First-principles data

Q: What does PBE give for Cd4S3Se (P3m1)?
A: The theoretical minimum direct energy gap is 0.744 eV.

Q: What does PBE give for Rb2FBr (P4/mbm) (at 4 GPa)?
A: The relative volume change is -17.60 %.

Task: estimate the LDA result for Sc2InGaO6 (R-3) (R-3 order with 0% unlike pairs).
Answer: total energy with respect to the R3-ordered phase 8.554 meV atom⁻¹

Task: estimate the LDA result for fluorite-type NiSi2 (+3% [001] uniaxial strain).
Answer: mean atomic volume 13 Å³/atom
In experiments on unstrained NiSi2 (Fm-3m), the volume is 13.17 Å³/atom (diffraction).

Task: estimate the PBE+D3(BJ) result for Ga2NAs (R3m).
Answer: formation energy from the elements -0.1 eV per atom

Q: What does EAM (force field) give for TiCo2Pd (P4mm)?
A: The lowest optical phonon frequency at Γ (imaginary shown as negative) is 126.6 cm-1.

Task: estimate the PBE+D3(BJ) result for ordered GaTe0.5Se0.5 (P3m1) (+1.6% (0001) biaxial strain, out-of-plane dimension fixed).
Answer: energy difference ΔE with respect to the unstrained lattice 3.732 meV atom⁻¹ and average in-plane normal stress (+ tensile, − compressive) 1.480 GPa

Task: estimate the PBEsol result for ordered NiGe0.5Si0.5 (Pmc2_1) (-1.2% [100] uniaxial strain).
Answer: theoretical Eg 0.0 eV

Task: estimate the MACE-MPA-0 (machine-learned potential) result for trirutile ZnTa2O6 (remark: without LO-TO splitting).
Answer: highest phonon wavenumber at q = 0 (without LO–TO splitting) 854 cm-1

Task: estimate the EAM (force field) result for NiAgCu2 (P2) ((001) in-plane biaxial strain of +1.5%).
Answer: energy difference ΔE with respect to the unstrained lattice 3.193 meV atom⁻¹ and average in-plane normal stress (+ tensile, − compressive) 2.441 GPa

Task: estimate the PBE result for AuMnC2O6 (R-3).
Answer: total magnetic moment per atom 0.4 μ_B/atom

Q: What does LDA give for a 2D sheet of ZrSnS4 (under an in-plane biaxial strain of +0.5%)?
A: The energy difference ΔE with respect to the unstrained lattice is 0.280 meV atom⁻¹ and the avg. in-plane σ2D (tension > 0) is 0.423 N/m.